DFT results

1. LiInSe₂ (lithium indium selenide) in No. 140: LDA lattice parameter a 7.296 angstrom, length of lattice vector c 6.589 angstrom, crystallographic density Dx 5.296 g/cc, average nearest-neighbour interatomic distance 2.718 angstrom; vs experiment: LiInSe2 (orthorhombic, Pna21): density 4.47 g/cm³
2. PbSe₂Sn in No. 166: GGA-PBE lattice parameter a 4.336 angstrom, length of lattice vector c 21.26 angstrom, crystallographic density Dx 6.962 g/cc, average nearest-neighbour interatomic distance 3.051 angstrom
3. InN₄Sc₂Y in No. 160: GGA-PBE lattice parameter a 3.314 angstrom, length of lattice vector c 31.98 angstrom, crystallographic density Dx 5.728 g/cc, average nearest-neighbour interatomic distance 2.309 angstrom
4. Cd₂CoGa₃Ho in No. 115, biaxially strained by +1.5% in the (001) plane: GGA-PBE lattice parameter a 4.429 angstrom, length of lattice vector c 7.075 angstrom, crystallographic density Dx 7.872 g/cc, average nearest-neighbour interatomic distance 2.733 angstrom, shortest center-to-vertex distance in the Cd coordination polyhedron 2.629 angstrom, longest Cd bond length in the first coordination shell 3.133 angstrom
5. ordered PtS₀.₇₅SeTe₀.₂₅ in No. 6, biaxially strained by -1% in the (001) plane: rev-vdW-DF2 lattice parameter a 7.268 angstrom, b-axis lattice constant 3.644 angstrom, length of lattice vector c 9.645 angstrom, crystallographic density Dx 8.584 g/cc, average nearest-neighbour interatomic distance 2.388 angstrom, shortest center-to-vertex distance in the Te coordination polyhedron 2.591 angstrom
6. Hf2W2C3 in R-3m, +1.5% uniaxial strain along [0001]: GGA-PBE lattice parameter a 3.156 angstrom, length of lattice vector c 31.40 angstrom, crystallographic density Dx 13.99 g/cc, average nearest-neighbour interatomic distance 2.199 angstrom, shortest center-to-vertex distance in the W coordination polyhedron 2.169 angstrom, longest W bond length in the first coordination shell 2.264 angstrom
7. In₆Se₇ in No. 11, -1.6% uniaxial strain parallel to [010]: r²SCAN lattice parameter a 9.568 angstrom, b-axis lattice constant 4.030 angstrom, length of lattice vector c 18.02 angstrom, crystallographic density Dx 6.041 g/cc, average nearest-neighbour interatomic distance 2.727 angstrom, shortest center-to-vertex distance in the Se coordination polyhedron 2.657 angstrom; vs experiment: In6Se7 (P21/m): a = 9.433, b = 4.068 Å (300 K, powder X-ray diffraction, on the paper's own axes)
8. Cr₃Na₂O₈Ta in No. 166: PBE+U lattice parameter a 6.237 angstrom, length of lattice vector c 15.15 angstrom
9. AlGa₂N₃ in No. 156, pressure: 16 GPa: GGA-PBEsol lattice parameter a 3.085 angstrom, length of lattice vector c 15.00 angstrom, crystallographic density Dx 5.600 g/cc, average nearest-neighbour interatomic distance 1.876 angstrom, shortest center-to-vertex distance in the Al coordination polyhedron 1.852 angstrom, longest Al bond length in the first coordination shell 1.868 angstrom
10. CoO₆Rb₂Te₂ in No. 12: PBE+U lattice parameter a 10.28 angstrom, b-axis lattice constant 5.869 angstrom, length of lattice vector c 7.447 angstrom, conventional unit cell angle β 116.6 deg
11. Hf₂N (dihafnium nitride) in No. 136, pressure: 4 GPa: r²SCAN lattice parameter a 5.280 angstrom, length of lattice vector c 3.222 angstrom, crystallographic density Dx 13.71 g/cc, average nearest-neighbour interatomic distance 2.205 angstrom
12. alpha-Bi₂Rh, biaxially strained by +1.5% in the (001) plane: r²SCAN lattice parameter a 7.059 angstrom, b-axis lattice constant 6.969 angstrom, length of lattice vector c 6.976 angstrom, crystallographic density Dx 11.40 g/cc, average nearest-neighbour interatomic distance 2.731 angstrom, shortest center-to-vertex distance in the Rh coordination polyhedron 2.702 angstrom; vs experiment: Bi2Rh (P21/c): a = 6.921, b = 6.795, c = 6.961 Å (on the paper's own axes); unstrained Bi2Rh (arsenopyrite, P21/c): density 11.79 g/cm³ (298 K)
13. Fe₁₁GdW in No. 44: PBE+U lattice parameter a 4.689 angstrom, b-axis lattice constant 8.465 angstrom, length of lattice vector c 8.557 angstrom
14. Mo₂P₄TaW in No. 8, biaxially strained by -2% in the (100) plane: GGA-PBE lattice parameter a 8.695 angstrom, b-axis lattice constant 3.191 angstrom, length of lattice vector c 8.425 angstrom, crystallographic density Dx 9.755 g/cc, average nearest-neighbour interatomic distance 2.421 angstrom, shortest center-to-vertex distance in the Mo coordination polyhedron 2.407 angstrom
15. O₆Pb₂SbV in No. 25: GGA-PBEsol lattice parameter a 4.049 angstrom, b-axis lattice constant 7.983 angstrom, length of lattice vector c 4.092 angstrom, crystallographic density Dx 8.576 g/cc, average nearest-neighbour interatomic distance 2.038 angstrom
16. SiGe in P63mc, -4.5% biaxial strain in the (11-20) plane: GGA-PBEsol lattice parameter a 3.824 angstrom, length of lattice vector c 12.30 angstrom, crystallographic density Dx 4.136 g/cc, average nearest-neighbour interatomic distance 2.334 angstrom, shortest center-to-vertex distance in the Si coordination polyhedron 2.324 angstrom, longest Si bond length in the first coordination shell 2.358 angstrom